First-principles data

Task: estimate the DFT-LDA result for PbLi2GeS3Se (Cm) (biaxially strained by +2% in the (010) plane).
Answer: mean atomic volume 21 Å³ per atom

Task: estimate the DFT (PBEsol) result for AlAuHf (F-43m).
Answer: E_form -0.5 eV per atom

Q: What does HISS give for KRbBr2F2 (Cmcm) (biaxially strained by +1.5% in the (100) plane)?
A: The calculated VBM–CBM gap is 4.0 eV.

Q: What does HSE06 hybrid DFT give for B2 iron monosilicide ((001) plane strained biaxially by +3%, remaining dimensions unchanged)?
A: The energy relative to the unstrained structure is 37.78 meV/atom and the mean in-plane stress σ∥ (positive = tensile) is 18.64 GPa.

Task: estimate the r2SCAN+rVV10 result for CoAs2O6 (P-31m) (remark: not the ground state).
Answer: E_form -1.4 eV per atom

Task: estimate the HSE06 hybrid DFT result for CsFr3Br4Cl4 (Amm2).
Answer: mean atomic volume 46 Å³ per atom

Task: estimate the optB86b-vdW result for NiHf6Sb2 (P-62m) (remark: doubtful: it includes the strain energy of another functional's geometry).
Answer: E_form -0.5 eV per atom

Task: estimate the r2SCAN meta-GGA result for chalcopyrite magnesium silicon phosphide (remark: without LO-TO splitting).
Answer: highest phonon wavenumber at q = 0 (without LO–TO splitting) 481 cm^-1

Task: estimate the MACE-MPA-0 (machine-learned potential) result for ZrSc4Zn (P4/mmm).
Answer: lowest optical-branch frequency at the BZ center (negative for an imaginary mode) 72.81 cm^-1

Q: What does SCAN0 give for CdZn2Se3 (P3m1)?
A: The calculated VBM–CBM gap is 2.7 eV.

Q: What does AM05 give for InSc3N4 (Pmmm) (biaxially strained by +1.2% in the (010) plane)?
A: The calculated direct band gap is 0.593 eV.

Q: What does r2SCAN+D3(BJ)-ATM give for Al2PSb (Pmc2_1) (+1.2% [001] uniaxial strain)?
A: The mean atomic volume is 25 Å³ per atom.

Task: estimate the r2SCAN meta-GGA result for Ti2Te (P6_3/mmc).
Answer: mean atomic volume 20 Å³ per atom

Q: What does HSEsol give for HgLaCsBr6 (P312) (at 1 GPa)?
A: The calculated VBM–CBM gap is 3.1 eV.

Q: What does vdW-DF3-opt2 give for Ta2NbV3AsP5 (Cm) (remark: doubtful: it includes the strain energy of another functional's geometry)?
A: The E_form is -0.8 eV per atom.

Q: What does DFT (PBEsol) give for B4AlPSb4 (R3m)?
A: The lowest optical-branch frequency at the BZ center (negative for an imaginary mode) is 36.78 cm^-1.

Q: What does DFT-LDA give for SnAuCu (I4/mmm) ((001) plane strained biaxially by +1.5%, remaining dimensions unchanged)?
A: The density of states N(E) averaged over approximately EF ± 0.2 eV is 0.314 states/eV per atom.

Task: estimate the WC result for InCu2BSe4 (I-4).
Answer: harmonic mean of the directional hole effective masses 0.186 m_e

Task: estimate the LAK result for GaTa6Sb (Pm-3).
Answer: mean atomic volume 19 Å³ per atom

Task: estimate the MACE-MPA-0 (machine-learned potential) result for SnAgSc (P-6m2).
Answer: mean atomic volume 21 Å³ per atom
Measurements on SnAgSc (P-62m) find a volume of 20.94 Å³/atom (293 K, diffraction).

Q: What does PET-OMAD-S (machine-learned potential) give for ZrSe2 (P21/m) (remark: without LO-TO splitting)?
A: The highest phonon wavenumber at q = 0 (without LO–TO splitting) is 238 cm^-1.

Q: What does PET-OMAD-S (machine-learned potential) give for Al4CuTi (P3m1)?
A: The incompressibility is 89 GPa.

Task: estimate the DFT (PBEsol) result for AuIr2 (I4/mmm).
Answer: density of states N(E) averaged over approximately EF ± 0.2 eV 1.056 states/eV per atom, ⟨vF⟩ 3.847 10⁵ m/s, G_Hill 105.5 GPa, Hill-averaged Young's modulus 280.6 GPa, C11 458.9 GPa and C12 195.4 GPa

Q: What does PET-OMat-S (machine-learned potential) give for AlPN2 (P-4m2)?
A: The mean atomic volume is 11 Å³ per atom.

Q: What does MACE-MPA-0 (machine-learned potential) give for ZrBa2GeO6 (P4/mmm)?
A: The mean atomic volume is 14 Å³ per atom.

Task: estimate the SevenNet-0 (machine-learned potential) result for InSc4N5 (Immm).
Answer: mean atomic volume 12 Å³ per atom

Task: estimate the PBEsol+D3(BJ) result for Bi2SrO6 (P-31m) (at 12 GPa).
Answer: calculated VBM–CBM gap 1.5 eV
Experiment gives Bi2SrO6 (PbSb2O6 type, P-31m) at ambient pressure a band gap of 1.93 eV.

Q: What does vdW-DF2 give for Rb2AsOF5 (I4mm) (biaxially strained by -0.5% in the (110) plane)?
A: The calculated direct band gap is 2.361 eV.

Task: estimate the DFT (PBEsol) result for Zr5Mo (C2/m) (-1.2% biaxial strain in the (001) plane).
Answer: density of states N(E) averaged over approximately EF ± 0.2 eV 1.283 states/eV per atom, energy relative to the unstrained structure 3.247 meV/atom and mean in-plane stress σ∥ (positive = tensile) -2.055 GPa

Q: What does HISS give for Sn3Ge (C2/m)?
A: The density of states N(E) averaged over approximately EF ± 0.4 eV is 0.042 states/eV per atom.

Task: estimate the r2SCAN+D3(BJ) result for Ti2ZrO6 (Cm).
Answer: mean atomic volume 11 Å³ per atom

Task: estimate the DFT (PBEsol) result for BeCd2SSe2 (P3m1).
Answer: incompressibility 60 GPa